DFT results

Task: estimate the HSEsol result for a substitutional As impurity at the O site (site 2 of 2) in SiO2 (silica) in #182 (1 out of 24).
Answer: computed widest gap near the Fermi level 2.822 eV, computed gap between filled and empty levels 0.000 eV, net spin moment of the cell 1 μB and largest spin moment on one atom 0.321 μB
Measurements on undoped SiO2 (phase not stated) find a band gap of 9.0 eV (300 K).

Q: What does GFN1-xTB (tight binding) give for a neutral W-on-Mo antisite in ordered W0.5Mo0.5S2 in #187 (24-atom supercell) (remark: doubtful: it relaxed to a cell whose proportions differ from the given one's by over 8%)?
A: The computed widest gap near the Fermi level is 1.112 eV and the computed gap between filled and empty levels is 1.112 eV.
As measured, undoped W0.5Mo0.5S2 (alloy, P63/mmc) has a band gap of 1.4 eV (photoluminescence at ambient conditions).

Q: What does HSE06 hybrid DFT give for ordered Cd0.5Zn0.5Te in #115?
A: The computed widest gap near the Fermi level is 1.854 eV and the computed gap between filled and empty levels is 1.854 eV.

Task: estimate the HSE06 hybrid DFT result for ordered In0.5Ga0.5Se in #160 (remark: doubtful: the step to a band edge, which was taken from another method's bands, may not hold here).
Answer: computed widest gap near the Fermi level 0.978 eV and computed gap between filled and empty levels 0.978 eV

Q: What does GGA-PBEsol give for a substitutional Zr impurity at the Bi site (site 2 of 2) in a sheet of Bi2InSbS2Te4 (1 out of 4) (remark: doubtful: the moment doesn't fit the electron count, so bands are partly filled on this k-mesh)?
A: The computed widest gap near the Fermi level is 0.294 eV and the computed gap between filled and empty levels is 0.000 eV.

Q: What does DFT-LDA give for a neutral Zn vacancy (next to 3 Se and 1 Te) in Zn2SeTe in R3m (28-atom cell)?
A: The computed widest gap near the Fermi level is 0.885 eV and the computed gap between filled and empty levels is 0.000 eV.
Experiment gives undoped ZnSe0.5Te0.5 (alloy, F-43m) a band gap of 2.3 eV.

Q: What does DFT-LDA give for NaAuF4 (sodium tetrafluoroaurate) in #140?
A: The computed widest gap near the Fermi level is 1.998 eV and the computed gap between filled and empty levels is 1.744 eV.

Task: estimate the r2SCAN meta-GGA result for a neutral Br-on-Cl antisite (site 2 of 2) in a sheet of Zr4N4Cl3Br (36-atom cell).
Answer: computed widest gap near the Fermi level 2.247 eV and computed gap between filled and empty levels 2.247 eV

Task: estimate the r2SCAN meta-GGA result for Zr substituting for Y (site 1 of 2) in YGaAlN3 in Cm (25% Zr).
Answer: computed widest gap near the Fermi level 2.520 eV and computed gap between filled and empty levels 0.000 eV

Task: estimate the HSE06 hybrid DFT result for monoclinic cesium dihydrogen phosphate in #11.
Answer: computed widest gap near the Fermi level 7.105 eV and computed gap between filled and empty levels 7.105 eV

Task: estimate the HSE03 result for ordered Sn0.5Si0.5O2 in #65.
Answer: computed widest gap near the Fermi level 3.740 eV and computed gap between filled and empty levels 3.740 eV

Task: estimate the GGA-PBEsol result for a neutral Nb-on-Y antisite (site 2 of 2) in ordered YTa0.5Nb0.5O4 in #5 (24-atom supercell).
Answer: computed widest gap near the Fermi level 2.893 eV and computed gap between filled and empty levels 0.000 eV